DFT results

According to r²SCAN+U+rVV10, hexagonal RbMnBr3 (P6_3cm) has an atomic volume of 30.7 Å^3/atom. Experiment gives RbMnBr3 (P63/mmc) a volume of 31.43 Å³/atom (diffraction).
According to r²SCAN+U, orthorhombic MgMnSnO4 (Imma) has an atomic volume of 12.0 Å^3/atom.
At the HSE06 level, trigonal LuYO2(O2) (P3m1) shows an atomic volume of 13.2 Å^3/atom.
At the r²SCAN+D4 level, Ga4Se3S (P63mc) shows an atomic volume of 23.9 Å^3/atom.